How well do first-principles methods describe RbTiO(AsO4) (Pna21)?

Density. In the lab it is 4.018 g/cm³ (single crystal). Calculations give 4 g/cm³ with r2SCAN meta-GGA.

Volume. In the lab it is 14.89 Å³/atom (295 K, diffraction). Calculations give 15.1 Å³/atom with PBE+D3, 14.66 Å³/atom with r²SCAN0, 14.99 Å³/atom with HSE06 hybrid DFT, 16.03 Å³/atom with revPBE, 14.34 Å³/atom with DFT-LDA, 14.97 Å³/atom with PBE0, 14.83 Å³/atom with r²SCANh, 14.95 Å³/atom with r2SCAN meta-GGA, 15.18 Å³/atom with revPBE+D3, 14.82 Å³/atom with r²SCAN+D4, 16.02 Å³/atom with BLYP, 16.19 Å³/atom with RPBE, 15.53 Å³/atom with DFT (PBE) and 14.9 Å³/atom with DFT (PBEsol).